First-principles data

RuRh7 [Fm-3m], on the lattice of RuPt7 by GGA-PBEsol -> phonon-limited resistivity at 300 K 10.7 μΩ cm
CaIr2B2 [Fddd, orthorhombic] by GGA-PBEsol -> phonon-limited resistivity at 300 K 33.9 μΩ cm
YCu3Ge [P4mm, tetragonal] by GGA-PBEsol -> phonon-limited resistivity at 300 K 18.6 μΩ cm
YScRuAg [P4mm, tetragonal] by GGA-PBEsol -> phonon-limited resistivity at 300 K 14.7 μΩ cm
TiTaMo4 [Cmmm, orthorhombic] by r²SCAN -> phonon-limited resistivity at 300 K 6.2 μΩ cm
VNbRh6 [P4/mmm, tetragonal] by GGA-PBEsol -> phonon-limited resistivity at 300 K 9.9 μΩ cm
ordered W0.625Mo0.375 [P-4m2, tetragonal] by r²SCAN -> phonon-limited resistivity at 300 K 14.8 μΩ cm
Mg6ZrSn [Amm2, orthorhombic] by GGA-PBEsol -> phonon-limited resistivity at 300 K 21.5 μΩ cm
MgZnGaAl2 [I4mm, tetragonal] by GGA-PBEsol -> phonon-limited resistivity at 300 K 8.5 μΩ cm
Hf2InC [R-3m] by r²SCAN -> phonon-limited resistivity at 300 K 12.5 μΩ cm; vs lab value: Hf2InC (P63/mmc): resistivity 20 μΩ cm (polycrystal, 295 K)
TiZr5C3 [R3, rhombohedral] by GGA-PBEsol -> phonon-limited resistivity at 300 K 42.3 μΩ cm
PdNiCuIn [I-4m2, tetragonal] by r²SCAN -> phonon-limited resistivity at 300 K 4.2 μΩ cm
MgScCuSn [F-43m, cubic] by r²SCAN -> phonon-limited resistivity at 300 K 33.5 μΩ cm
CaZrSb [P4/nmm] by GGA-PBEsol -> phonon-limited resistivity at 300 K 22.7 μΩ cm
WMo2 [Cmme, orthorhombic], in the unit cell of NbMo2 by GGA-PBEsol -> phonon-limited resistivity at 300 K 7.0 μΩ cm
Hf2Zr2N3 [I4/mmm] by r²SCAN -> phonon-limited resistivity at 300 K 44.2 μΩ cm
SrMgZnIn2 [I-4m2, tetragonal] by GGA-PBEsol -> phonon-limited resistivity at 300 K 19.5 μΩ cm
1T-silicon ditelluride by GGA-PBEsol -> phonon-limited resistivity at 300 K 64.7 μΩ cm
Ti4TaIr3 [I4/mmm, tetragonal] by GGA-PBEsol -> phonon-limited resistivity at 300 K 30.5 μΩ cm
AgLaPt [P4/nmm] by r²SCAN -> phonon-limited resistivity at 300 K 18.3 μΩ cm
V2WRh [P4/mmm], on the lattice of Ti2WRh by r²SCAN (remark: doubtful) -> phonon-limited resistivity at 300 K 139.7 μΩ cm
rock-salt zirconium mononitride by r²SCAN -> phonon-limited resistivity at 300 K 14.4 μΩ cm; vs lab value: resistivity 13.6 μΩ cm (NaCl type, 298 K)
La4N3 [I4/mmm] by GGA-PBEsol -> phonon-limited resistivity at 300 K 38.9 μΩ cm
La3SnO [Imm2, orthorhombic] by GGA-PBEsol -> phonon-limited resistivity at 300 K 114.7 μΩ cm
TaRuCu2 [I4/mmm, tetragonal] by GGA-PBEsol -> phonon-limited resistivity at 300 K 16.9 μΩ cm
BaSn2 [P63/mmc] by r²SCAN (remark: doubtful) -> phonon-limited resistivity at 300 K 88.6 μΩ cm
Sc2Pd2Zn [Immm, orthorhombic], in the unit cell of Sc2Ni2Zn by r²SCAN -> phonon-limited resistivity at 300 K 22.6 μΩ cm
La2Sc2Si2N [I4/mmm, tetragonal] by r²SCAN -> phonon-limited resistivity at 300 K 160.6 μΩ cm
Mo4InB2P [P-6m2] by r²SCAN -> phonon-limited resistivity at 300 K 31.0 μΩ cm
Zr3O [P6322, hexagonal] by GGA-PBEsol -> phonon-limited resistivity at 300 K 108.2 μΩ cm
Zr2MoRh [P4/mmm, tetragonal] by GGA-PBEsol -> phonon-limited resistivity at 300 K 27.4 μΩ cm
AgAl7 [P-1, triclinic] by r²SCAN -> phonon-limited resistivity at 300 K 6.2 μΩ cm